CHGNet 0.3.0+D3(BJ) (machine-learned potential) run on matlockite-type BiOI finished: C44 = 7.01 GPa, VRH Poisson's ratio = 0.365
PET-OMat-S (machine-learned potential) run on Zr₆TiN₇ [R3̄m, rhombohedral] finished: C44 = 159.1 GPa, VRH Poisson's ratio = 0.265, polycrystalline longitudinal sound velocity = 7.732 km s⁻¹, polycrystalline shear wave velocity = 4.371 km s⁻¹, elastic Debye temperature θ_D = 636.1 K
PBE+D3(BJ) run on ordered Ge₀.₉Si₀.₁ [I4̄m2, tetragonal] finished: C44 = 60.66 GPa
GFN1-xTB (tight binding) run on wurtzite AlAs [P6₃mc, hexagonal], using the GaAs cell parameters finished: C44 = 20.32 GPa
GGA-PBE run on B2 RuAl [Pm-3m] finished: C44 = 123.5 GPa, VRH Poisson's ratio = 0.275, polycrystalline longitudinal sound velocity = 6.612 km s⁻¹, polycrystalline shear wave velocity = 3.685 km s⁻¹, elastic Debye temperature θ_D = 511.4 K; vs experiment: Poisson's ratio = 0.28 (polycrystal, experimental column of Table 8)
SevenNet-0 (machine-learned potential) run on LaLuAl₂O₆ [P3̄m1, trigonal] finished: C44 = 113.4 GPa
GGA-PBE run on ScSe [Fm3̄m, cubic], using the YSe cell parameters finished: C44 = 17.75 GPa, VRH Poisson's ratio = 0.246, polycrystalline longitudinal sound velocity = 4.052 km s⁻¹, polycrystalline shear wave velocity = 2.351 km s⁻¹, elastic Debye temperature θ_D = 269.2 K
RPBE run on Sc [Im3̄m, cubic] finished: C44 = 32.34 GPa, VRH Poisson's ratio = 0.377; vs experiment: Sc (P63/mmc): Poisson's ratio = 0.279 (polycrystal, 295 K)